{"formula": "layered alpha-lithium aluminium oxide", "case": "under 1.5 GPa pressure", "xc": "rSCAN", "volume [Å³/atom]": 8, "measured": "LiAlO2 (P41212) at ambient pressure: volume = 10.43 Å³/atom (345 K, diffraction)"}
{"formula": "tetragonal Zr2Ni", "sg": "No. 140", "case": "uniaxial [100] strain of +2.4%, laterally clamped", "xc": "PBEsol", "phonon-limited resistivity at 300 K [μΩ cm]": 79}